DFT results

Q: What does PBEsol give for FeNi(101) (No. 141) (film thickness 12.5 Å)?
A: The net magnetization is 1.68 Bohr magnetons per atom.

Q: What does r2SCAN give for neutral Al on the Co site (site 1 of 2) in Al$_{5}$Co$_{4}$V (No. 123) (40 atoms/cell)?
A: The density of states within about 0.4 eV of the Fermi energy is 0.470 states/eV per atom.

Task: estimate the HSE06 result for Ga2Se2Te (I41md).
Answer: computed max. energy gap near E$_{F}$ 2.618 eV and computed energy separation between the highest filled and lowest empty states 2.618 eV

Q: What does LDA give for GaCrSe$_{3}$ (No. 36) (remark: doubtful: it includes the strain energy of another functional's geometry)?
A: The E$_{f}$ is -0.50 eV atom⁻¹.

Task: estimate the r2SCAN result for BaSi2 (C2/m).
Answer: volume 26.0 Å^3/atom
Experiment gives BaSi2 (P-3m1) a volume of 25.20 Å³/atom (diffraction).

Task: estimate the PBEsol result for Ga$_{2}$AuBa (No. 166).
Answer: volume 24.9 Å^3/atom

Q: What does PET-OMat-S (machine-learned potential) give for neutral Ca on the Pd site in InPdCa$_{2}$ (No. 123) (32-atom supercell, elemental reference states) (remark: doubtful: it relaxed to a cell whose proportions differ from the given one's by over 8%)?
A: The defect formation enthalpy ΔH$_{f}$ is 2.00 eV.

Q: What does PBEsol give for AuNiAg$_{2}$ (No. 65)?
A: The density of states within about 0.4 eV of the Fermi energy is 0.913 states/eV per atom, the arithmetic mean of the Voigt and Reuss shear moduli is 42.52 GPa, the Hill Young's modulus E$_{H}$ is 116.8 GPa, the Poisson's ratio from the Hill-averaged bulk and shear moduli is 0.373, the longitudinal sound speed in the polycrystalline material is 4.027 km s⁻¹ and the S-wave velocity of the polycrystalline material is 1.812 km s⁻¹.

Task: estimate the PBEsol result for a (110)-oriented film of InCuAgHf (~14 Å thick, outermost Ag replaced by Li) (remark: doubtful).
Answer: density of states within about 0.2 eV of the Fermi energy 0.473 states/eV per atom

Q: What does SOGGA give for InAu5Sb2 (P21/m)?
A: The density of states within about 0.4 eV of the Fermi energy is 0.363 states/eV per atom.

Q: What does PBEsol give for Ti$_{6}$ZrSb$_{6}$ (No. 191)?
A: The E$_{f}$ is -0.64 eV atom⁻¹.

Q: What does LDA give for FeRuSi(100) (No. 63) (film thickness 5.7 Å)?
A: The net magnetization is 0.77 Bohr magnetons per atom.

Task: estimate the PBEsol result for NbK$_{2}$FrO$_{4}$(100) (No. 121) (film thickness 6.5 Å).
Answer: electron affinity χ 2.07 eV

Task: estimate the PBEsol result for Al$_{3}$Fe$_{4}$Si(110) (No. 123) (film thickness 4.0 Å).
Answer: E$_{surf}$ 2.19 J m⁻²

Task: estimate the LDA result for neutral P on the Ge site in Rh$_{2}$CaGeP (No. 107) (25 atoms/cell).
Answer: density of states within about 0.4 eV of the Fermi energy 0.536 states/eV per atom

Task: estimate the HISS result for the (10-10) surface of AlSiO3 (P-31m) (8.2 Å film).
Answer: ionization energy 7.22 eV

Task: estimate the LDA result for Zn$_{2}$CoFeHf$_{8}$ (No. 139).
Answer: density of states within about 0.4 eV of the Fermi energy 0.827 states/eV per atom, spin polarisation in the vicinity of the Fermi level -4.27 % and largest on-site spin moment 0.573 Bohr magnetons

Task: estimate the SevenNet-0 (machine-learned potential) result for AlMnSi (No. 107).
Answer: volume 12.3 Å^3/atom

Q: What does vdW-DF-cx give for Pb substituting for Ag in HfCo4Ag (F-43m) (1 in 4) (remark: doubtful: it includes the strain energy of another functional's geometry)?
A: The substitutional energy is 0.51 eV.

Q: What does PBEsol give for neutral C on the S site in SnNb$_{4}$C$_{2}$S (No. 187) (32 atoms/cell)?
A: The density of states within about 0.4 eV of the Fermi energy is 0.451 states/eV per atom.

Task: estimate the r²SCAN+SOC result for the (110) surface of TaRhAl2 (P4/mmm) (16.5 Å film).
Answer: density of states within about 0.2 eV of the Fermi energy 0.427 states/eV per atom

Task: estimate the optB88-vdW result for Au substituting for In (4-fold site) in MgLa2Zn4In3 (C222) (1 in 9) (remark: doubtful: it includes the strain energy of another functional's geometry).
Answer: substitutional energy -0.23 eV

Task: estimate the PBEsol result for ScBN$_{2}$(11$\bar{2}$0) (No. 156) (film thickness 6.1 Å).
Answer: computed E$_{g}$ (direct) 1.223 eV

Task: estimate the mBJ result for a Cu atom occupying a W lattice site in scheelite-type WBaO$_{4}$ (doped with 25% copper).
Answer: cell spin magnetic moment 5 Bohr magnetons and largest on-site spin moment 0.885 Bohr magnetons

Q: What does PBEsol give for the (100) surface of TbRh2Ge2 (I4/mmm) (6.1 Å film)?
A: The E$_{surf}$ is 1.80 J m⁻².

Task: estimate the r2SCAN result for a Nb atom occupying a Pd lattice site in L12 Cu$_{3}$Pd (No. 221) (substituted fraction x = 1/8).
Answer: density of states within about 0.4 eV of the Fermi energy 0.417 states/eV per atom

Task: estimate the r²SCAN+SOC result for Ta$_{2}$Hf$_{2}$C$_{3}$ (No. 12).
Answer: computed E$_{gap}$ 0.00 eV

Q: What does r²SCAN+SOC give for an Ir atom occupying a Ta lattice site in α-Ta$_{2}$C (No. 164) (doped with 8.33% iridium)?
A: The density of states within about 0.4 eV of the Fermi energy is 0.313 states/eV per atom.

Q: What does LDA give for SnCl2 (C2/m)?
A: The hole eff. mass (directional harmonic avg.) is 1.206 m_0.

Q: What does r2SCAN give for a neutral Se vacancy (site 2 of 4) in Cd7HgS4Se4 (P1) (32-atom cell)?
A: The average outward displacement of the defect's nearest neighbors is -0.270 Å and the maximum host-atom displacement is 0.757 Å.

Task: estimate the PBEsol result for WRh$_{2}$O$_{6}$(001) (No. 136) (film thickness 13.5 Å).
Answer: E$_{surf}$ 1.59 J m⁻²

Task: estimate the PBEsol+DMFT result for the (110) surface of TaPd2Cu (P4/mmm) (4.0 Å film).
Answer: largest screened d-shell local moment in the paramagnetic phase 0.025 Bohr magnetons, largest instantaneous d-shell magnetic moment 0.737 Bohr magnetons and mass enhancement factor 1.016